DFT results

Within r2SCAN, B substituting for C in Ti4C2PSe (P-6m2) (1 in 8) is found to have a cell length a of 3.239 Å, a unit-cell edge length c of 11.54 Å, a ⟨dNN⟩ (dopant site, 6-fold coordination) of 2.223 Å and a relative change in volume per atom of 0.824 %. Within PBEsol, W2Pt6Cu3Ag (I4mm) is found to have a mean density of states in a window of roughly ±0.4 eV centred on EF of 0.624 states/eV per atom and a mixing energy relative to WPt3Cu2 and WPt3Ag2 in the P4/mmm structure of 13.84 meV per atom. Within PBEsol, the Ti2Pd2Sn (10-11) surface (#166) (t_film = 11.1 Å) is found to have a vacuum work function of 4.0 eV. Within r2SCAN, the (010) surface of HfZr2N (Immm) (4.4 Å film) is found to have a vacuum work function of 3.3 eV. Within HSE06, In4Al2P5As (#8) is found to have a computed width of the largest electronic gap close to EF of 1.927 eV and a computed gap between the highest occupied and lowest unoccupied levels of 1.927 eV. Within rev-vdW-DF2, the CaMnSb2 (100) surface (#129) (t_film = 10.7 Å) (remark: not the ground state) is found to have a computed VBM–CBM gap of 0.0 eV. A neutral Pt-on-Nb antisite in Nb2PtNi (P4/mmm) (32-atom cell) was studied in HSE06, where its mean density of states in a window of roughly ±0.4 eV centred on EF equals 0.535 states/eV per atom. Within r²SCAN+SOC, the Sc5Rh6Ga (001) surface (#71) (t_film = 13.3 Å) (remark: doubtful: it includes the strain energy of another functional's geometry) is found to have a surface formation energy of 1.9 J/m². Within LAK, the GaNbO4 (010) surface (#30) (t_film = 9.3 Å) is found to have a conduction band minimum below the vacuum level of 5.2 eV. LaGa2 (P6/mmm) was studied in BEEF-vdW, where its atomic volume equals 24 Å3/atom. In the lab, it shows a volume of 23.79 Å³/atom (diffraction). Within HISS, neutral carbon in an interstitial position in RuCoAl2 (#25) (supercell of 24 atoms) is found to have a mean density of states in a window of roughly ±0.4 eV centred on EF of 0.204 states/eV per atom. Carbon-site phosphorus in Nb3Mo3CN5 (#156) (1 in every 4 substituted) was studied in HSE06, where its mean density of states in a window of roughly ±0.4 eV centred on EF equals 0.320 states/eV per atom. Tantalum-site antimony (next to 6 N) in Ta2Nb4CN5 (#25) (1 in every 8 substituted) was studied in TM (remark: doubtful: it includes the strain energy of another functional's geometry), where its ΔE_sub equals 5.2 eV. Within PBEsol, a neutral oxygen vacancy (5-fold site) in Ca2PtO4 (#65) (supercell of 28 atoms) is found to have a computed width of the largest electronic gap close to EF of 1.250 eV and a computed gap between the highest occupied and lowest unoccupied levels of 1.250 eV. Pt3Pd7 (P-1) was studied in HISS, where its mean density of states in a window of roughly ±0.4 eV centred on EF equals 1.046 states/eV per atom. Within PBEsol, BaRh2GeP (#107) is found to have an atomic volume of 20 Å3/atom.